r2SCAN+D4 run on alpha-CO (space group P213), -1.2% uniaxial strain along [001] (remark: doubtful: the cell may not be fully relaxed) finished: volume = 20 Å³/atom
SCAN run on La2RhNiB2N2 (space group P-4m2, No. 115) finished: volume = 13 Å³/atom
DFT-PBEsol run on CsRbLa2O4 (space group P-6m2), -3% uniaxial strain along [1-100] finished: volume = 20 Å³/atom
DFT-PBEsol run on monoclinic digallium triselenide, +0.5% axial strain in the [010] direction finished: volume = 25 Å³/atom; vs lab value: unstrained Ga2Se3 (Cc): volume = 24.56 Å³/atom (diffraction)
DFT-r2SCAN run on PdPt2AgO6 (space group Cmmm), +0.8% biaxial strain in the (001) plane finished: volume = 12 Å³/atom
DFT-r2SCAN run on CdHg3Zn3Te7 (space group R3m), -2.4% biaxial strain in the (0001) plane finished: volume = 31 Å³/atom
SevenNet-l3i5 (machine-learned potential) run on Cs3SF (space group Pm-3m, No. 221) finished: volume = 37 Å³/atom
DFT (LDA) run on Sr2CdO2I2 (space group C2/m, No. 12) finished: volume = 24 Å³/atom
r2SCAN+D3(BJ) run on C22H32Se4 (space group P-1, No. 2) finished: volume = 9 Å³/atom
SevenNet-0 (machine-learned potential) run on Sc6Sn2N (space group P-3m1, No. 164) finished: volume = 20 Å³/atom
DFT (LDA) run on IrCo4Al5 (space group P4/mmm, No. 123) finished: volume = 11 Å³/atom
rVV10 run on Na2H16SO12 (space group P-1, No. 2), biaxially strained by +2.25% in the (001) plane finished: volume = 9 Å³/atom; vs lab value: unstrained Na2H16SO12 (P-1): volume = 8.45 Å³/atom (293 K, diffraction)
DFT-PBEsol run on IrRhIn4 (space group P4/mmm) finished: volume = 21 Å³/atom
DFT-r2SCAN run on Mo2RuTe4 (space group P-1, No. 2) finished: volume = 26 Å³/atom
SevenNet-0 (machine-learned potential) run on EuMg5Ga2 (space group Immm, No. 71) finished: volume = 24 Å³/atom
r2SCAN+D3(BJ) run on C28H16S2 (space group P21/c, No. 14), pressure: 1.5 GPa finished: volume = 9 Å³/atom; vs lab value: C28H16S2 (P21/c) at ambient pressure: volume = 10.14 Å³/atom (113 K, diffraction)
DFT-PBEsol run on CrVZrN3 (space group P3m1) finished: volume = 10 Å³/atom
DFT-r2SCAN run on Ti3Ag3Pt2 (space group R-3m, No. 166) finished: volume = 16 Å³/atom
DFT-PBEsol run on URe2 (space group Fd-3m, No. 227) finished: volume = 18 Å³/atom; vs lab value: URe2 (P63/mmc): volume = 18.24 Å³/atom (diffraction)
PET-MAD-S 1.6 (machine-learned potential) run on Pd2Ge (space group P4/nmm, No. 129) finished: volume = 15 Å³/atom
DFT-HSE06 run on magnesium germanium arsenide (MgGeAs2) (space group I-42d, No. 122), biaxially strained by -1.2% in the (100) plane finished: volume = 24 Å³/atom
DFT-PBEsol run on CrPt2 (space group Immm, No. 71) (remark: not the ground state; doubtful) finished: volume = 14 Å³/atom
DFT-PBEsol run on silicon dioxide (SiO2) (space group Ia-3d, No. 230) finished: volume = 17 Å³/atom; vs lab value: SiO2 (P3221): volume = 12.54 Å³/atom (diffraction)
DFT-r2SCAN run on Ga4Al4P5As3 (space group Pmm2), at 4 GPa finished: volume = 20 Å³/atom
DFT (LDA) run on CAtN (space group R3m) finished: volume = 25 Å³/atom
DFT-HSE06 run on Ti2HfMoC4 (space group C2/m), +0.75% biaxial strain in the (001) plane finished: volume = 11 Å³/atom
DFT-PBEsol run on copper zinc silicon sulfide (Cu2ZnSiS4) (space group Pmn21, No. 31), -0.75% axial strain in the [001] direction finished: volume = 18 Å³/atom; vs lab value: unstrained Cu2ZnSiS4 (Pmn21): volume = 18.26 Å³/atom (296 K, diffraction)
DFT-PBEsol run on Mn2Ni3 (space group R-3m) finished: volume = 10 Å³/atom
DFT-r2SCAN run on α-SrSiO3 (space group C2/c), +2.4% uniaxial strain along [010] finished: volume = 15 Å³/atom; vs lab value: unstrained SrSiO3 (C2/c): volume = 14.92 Å³/atom (293 K, diffraction)
DFT-r2SCAN run on V3CP (space group Cmcm, No. 63), biaxially strained by +0.5% in the (001) plane finished: volume = 11 Å³/atom
OFR2 run on Ti2ZrRuN4 (space group P-6m2, No. 187), pressure: 9 GPa finished: volume = 10 Å³/atom
DFT-PBEsol run on Mn3Co4Al (space group Fmmm, No. 69) finished: volume = 11 Å³/atom